compound & space group & expt. & functional & bulk modulus B$_{0}$ [GPa] \\
\hline
BaMoO4 & Cmcm & BaMoO4 (scheelite, I41/a): bulk modulus = 56 GPa (high-pressure synchrotron powder X-ray diffraction) & PBEsol & 40 \\
YCr$_{2}$Ga$_{2}$C & P4/mmm, no. 123 & - & PET-OMat-S (machine-learned potential) & 134 \\
Ti$_{2}$CoAl$_{8}$ & P4/mmm, no. 123 & - & EAM (force field) & 67 \\
Mg$_{7}$In & Fm-3m, no. 225 & - & r2SCAN & 42 \\
LaAuZn2Al & Imm2 & - & PET-OMat-S (machine-learned potential) & 76 \\
BaCaSbBr & R-3m, no. 166 & - & PET-OMat-S (machine-learned potential) & 26 \\
titanium triselenide & P2$_{1}$/m, no. 11 & - & rVV10 & 34 \\
InGaAlAs$_{3}$ & P3m1, no. 156 & - & PBEsol+D3(BJ) & 71 \\
AgHgAlTe$_{3}$ & Cm, no. 8 & - & PBEsol & 46 \\
Nb$_{2}$PdSi$_{2}$ & Immm, no. 71 & - & PET-OMAD-S (machine-learned potential) & 181 \\
Y2RuNiZn & Imm2 & - & MACE-MPA-0 (machine-learned potential) & 85 \\
Laves phase CsBi$_{2}$ & - & - & PBEsol & 31 \\
KAg$_{3}$Se$_{2}$ & P-3m1, no. 164 & - & PBEsol & 15 \\
Nowotny–Juza lithium zinc nitride & - & - & PBEsol & 128 \\
Ca$_{3}$CuAl$_{3}$Sn$_{2}$ & P-62m, no. 189 & - & PBEsol & 57 \\
In$_{4}$P$_{2}$AsSb & I-4, no. 82 & - & GFN1-xTB (tight binding) & 59 \\
TiCu3 & P4/mmm & - & PBEsol & 150 \\
AgRhS$_{2}$ & R-3m, no. 166 & - & HISS & 103 \\
Cu$_{8}$PdPt & P4/m, no. 83 & - & MACE-MPA-0 (machine-learned potential) & 147 \\
Sr$_{3}$BaS$_{4}$ & Cmmm, no. 65 & - & PBEsol & 51 \\
Li$_{2}$MgCdN$_{2}$ & R3m, no. 160 & - & PBEsol & 99 \\
AgCoB & P4/nmm, no. 129 & - & PET-OMat-S (machine-learned potential) & 142 \\
K2TeCl4 & I4/mmm & - & LDA & 18 \\
MgAl$_{2}$Se$_{4}$ & I-4, no. 82 & - & PET-MAD-S 1.6 (machine-learned potential) & 38 \\
Pt4InGa3Ge4 & P-43m & - & MACE-MPA-0 (machine-learned potential) & 98 \\
WMo$_{5}$Al$_{2}$ & P-4m2, no. 115 & - & PBEsol & 244 \\
WRu$_{3}$ & Pmmn, no. 59 & - & MACE-MPA-0 (machine-learned potential) & 351 \\
KTaSe$_{2}$ & P-6m2, no. 187 & - & PBEsol & 66 \\
Ti$_{3}$Ir$_{2}$Si$_{3}$ & P-62m, no. 189 & - & PET-OMAD-S (machine-learned potential) & 167 \\
MgHfRuCu & F-43m, no. 216 & - & PBEsol & 143 \\
KGaGeSe2S2 & C2 & - & PBEsol & 20 \\
Ti3MgC & Pm-3m & - & GAM & 131 \\